Computed values

1. Pb2MnCdO4 in P4/mmm: PBE density of states within about 0.4 eV of the Fermi energy 0.122 states/eV per atom, maximum site-projected spin moment 2.620 Bohr magnetons
2. ZrPtS4 in P2/m, on the lattice of TiPtS4: PET-OMAD-S+D3(BJ) (machine-learned potential) (remark: without LO-TO splitting) ω_max(Γ) 385 cm-1
3. hexagonal Ta2Nb2CN3 in P-6m2, hexagonal, (0001)-plane biaxial strain: +1.6%: SevenNet-l3i5 (machine-learned potential) E_strained − E_unstrained 5.185 meV per atom, average in-plane stress (σ_xx + σ_yy)/2 (tensile > 0) 4.220 GPa
4. Ta3AlC2 MAX phase, (0001)-plane biaxial strain: +2.4%: PBEsol density of states within about 0.4 eV of the Fermi energy 0.273 states/eV per atom, E_strained − E_unstrained 21.22 meV per atom, average in-plane stress (σ_xx + σ_yy)/2 (tensile > 0) 9.800 GPa
5. half-Heusler ScPtSb in F-43m, cubic: PBEsol bulk modulus K 125 GPa
6. monoclinic TlAlH4 in C2/c, monoclinic: PBE shortest Tl–X distance (X any atom) 2.377 Å
7. KAg2PS4 in I-42m: PBE Voigt–Reuss–Hill shear modulus 13.02 GPa, E_VRH 34.96 GPa, elastic stiffness coefficient c11 61.76 GPa, elastic stiffness coefficient c12 43.50 GPa, elastic stiffness coefficient c13 30.94 GPa
8. Ti3Se2Te4 in P3m1, +1.5% uniaxial strain along [11-20]: PBE+D3(BJ) lattice parameter a 3.627 Å, length of lattice vector c 18.67 Å, crystal density 6.282 g/cc, mean nearest-neighbour distance 2.652 Å, shortest Te–neighbor distance in the first coordination shell 2.732 Å, longest Te bond length in the first coordination shell 2.780 Å
9. tetragonal TaNbCo6 in P4/mmm, tetragonal, uniaxial strain ε = -1% along [100]: LDA density of states within about 0.2 eV of the Fermi energy 0.988 states/eV per atom, E_strained − E_unstrained 0.678 meV per atom, σ (uniaxial, tension positive) -2.254 GPa
10. hexagonal WReS4 in P-6m2, hexagonal: rSCAN density of states within about 0.2 eV of the Fermi energy 0.609 states/eV per atom
11. Pt in Im-3m: SevenNet-l3i5 (machine-learned potential) cell volume per atom 15.9 A^3/atom; vs experiment: Pt (Fm-3m): volume = 15.09 Å³/atom (diffraction)
12. HfGeSiO6 in P2: r2SCAN crystal density 3.864 g/cc, mean nearest-neighbour distance 1.689 Å, lattice parameter a 5.313 Å, b-axis length 6.090 Å, length of lattice vector c 5.604 Å, conventional unit cell angle β 117.2 °
13. K2NiF4-type Sr2TiO4, under 10 GPa: rigid-ion Morse (force field) (remark: without LO-TO splitting) ω_max(Γ) 780 cm-1; vs experiment: Sr2TiO4 (I4/mmm) at ambient pressure: highest zone-centre phonon = 578 cm⁻¹ (powder, Raman)
14. SnGeO4 in P-421m: PBEsol lattice parameter a 4.597 Å, length of lattice vector c 6.110 Å, crystal density 6.568 g/cc, mean nearest-neighbour distance 1.930 Å
15. rhombohedral Al4C3: PET-MAD-S 1.6+D3(BJ) (machine-learned potential) minimum optical phonon frequency ω_min at the Γ point (imaginary modes negative) 172.5 cm-1
16. orthorhombic HfGeO4 in Cmmm, orthorhombic: r2SCAN (remark: without LO-TO splitting) ω_max(Γ) 826 cm-1